Simulation summary

Experimentally, Tm (P63/mmc) has a volume of 30.10 Å³/atom (diffraction). Calculations on hcp thulium with HSEsol yield an average volume per atom of 30.0 A^3/atom.
Calculations on LaV2Al20 (Fd-3m) with HSE06 yield a formation energy from the elements of -0.25 eV/atom.
In experiments on Tl2BiP2S7 (C2/c), the volume is 25.30 Å³/atom (175 K, diffraction). Calculations on Tl2BiP2S7 (C2/c) with BEEF-vdW yield an average volume per atom of 28.4 A^3/atom.
Measurements on Ti3GeC2 (P63/mmc) find a bulk modulus of 169 GPa (sound velocities). Calculations on Ti3GeC2 (P63/mmc) with BEEF-vdW yield a bulk elastic modulus of 174 GPa.
Calculations on lanthanum oxytelluride (La2O2Te) (I4/mmm) with GGA-PBE yield a formation energy from the elements of -3.00 eV/atom.
With GGA-PBEsol, we obtain for Cs2ZnSn3Se8 (P212121) a formation energy from the elements of -0.65 eV/atom.
Calculations on beryllonite (sodium beryllium phosphate) (P21/c) with B3LYP yield a formation energy from the elements of -2.69 eV/atom.
With r²SCAN, we obtain for YAB (yttrium aluminium borate) an E_coh of 6.75 eV/atom.
In the lab, InN (P63mc) shows a C12 of 104 GPa (298 K). In the lab, InN (P63mc) shows a C11 of 225 GPa (film, grazing-incidence inelastic x-ray scattering) and a C13 of 108 GPa (film, grazing-incidence inelastic x-ray scattering). With PBE+D3, we obtain for wurtzite InN (P63mc) a polycrystalline shear modulus G of 52.6 GPa, an E (polycrystalline average) of 139 GPa, an isotropic Poisson ratio ν of 0.320, a C11 of 206 GPa, a C12 of 100 GPa and a C13 of 82.9 GPa.
In experiments on Eu2O2(SO4) (C2/c), the volume is 12.36 Å³/atom (diffraction). Calculations on europium oxysulfate (Eu2O2(SO4)) (C2/c) with HSE06+D3 yield an average volume per atom of 12.1 A^3/atom.
As measured, Ca3Al2Si3O12 (Ia-3d) has a C44 of 104.6 GPa (grossular, garnet, single crystal, 298 K, 99 mol% grossular). Calculations on Ca3Al2Si3O12 (Ia-3d) with HSE06 yield a C33 of 318 GPa, a C44 of 103 GPa and a C66 of 103 GPa.
As measured, ZnS (F-43m) has a C44 of 44.3 GPa (zincblende, single crystal, 298 K). Calculations on zinc-blende ZnS (F-43m) with GGA-PBEsol yield a C33 of 107 GPa, a C44 of 48.4 GPa and a C66 of 48.4 GPa.
Experimentally, GdAlO3 (Pnma) has an optical gap of 7.08 eV (host exciton energy). With r²SCAN0, we obtain for gadolinium orthoaluminate perovskite a theoretical Eg of 7.94 eV.
Calculations on zirconium tin carbide MAX phase (P63/mmc) with SCAN yield a C33 of 255 GPa, a C44 of 98.3 GPa and a C66 of 86.2 GPa.
When SrBi2Nb2O9 (Cmc21) is measured, the band gap is 3.43 eV (powder, UV-visible absorption edge). Calculations on Aurivillius-phase strontium bismuth niobium oxide (Cmc21) (at the r2SCAN geometry) with LC-ωPBE yield a theoretical direct gap Eg^dir of 8.73 eV.
Experiment gives CoP3 (Im-3) a formation enthalpy of -65 kcal/mol, or -0.705 eV/atom (298 K). Calculations on cobalt triphosphide skutterudite (at the r2SCAN geometry) with RPA (remark: from ferromagnetic hcp Co) yield a formation energy from the elements of -0.48 eV/atom.
With r²SCAN+U, we obtain for cubic perovskite rubidium trifluoromanganate a spin contribution to the Mn magnetic moment of 4.26 μB.
Calculations on wulfenite (lead molybdenum oxide) (at the r2SCAN geometry) with PBE0 yield a theoretical direct gap Eg^dir of 4.60 eV.
As measured, CaZrO3 (Pnma) has a = 4.02 Å (perovskite, pseudocubic cell, on the paper's own axes). Calculations on orthorhombic perovskite calcium zirconium trioxide with vdW-DF-cx yield an a-axis lattice constant of 5.759 Å, a b-axis length of 7.989 Å and a c lattice constant of 5.560 Å.
Experiment gives AlAs (F-43m) a volume of 22.67 Å³/atom (diffraction). With GGA-PBEsol, we obtain for cubic aluminium arsenide an average volume per atom of 22.9 A^3/atom.
Experiment gives Ti5Si3 (P63/mcm) a = 7.47 Å (hP16). With HSEsol, we obtain for hexagonal pentatitanium trisilicide an a-axis lattice constant of 7.366 Å and a c lattice constant of 5.053 Å.
With HSE06+D3, we obtain for barium manganese arsenide (BaMn2As2) (I4/mmm) a theoretical direct gap Eg^dir of 1.21 eV.
Experiment gives Pt2Si (I4/mmm) a formation enthalpy of -190 kJ/mol (298.15 K, calorimetry). Calculations on α-diplatinum silicide with revTPSS yield a formation energy from the elements of -0.69 eV/atom.
In experiments on HgSb4S8 (C2/c), the volume is 24.23 Å³/atom (diffraction). With GGA-PBE, we obtain for livingstonite HgSb4S8 an average volume per atom of 25.8 A^3/atom.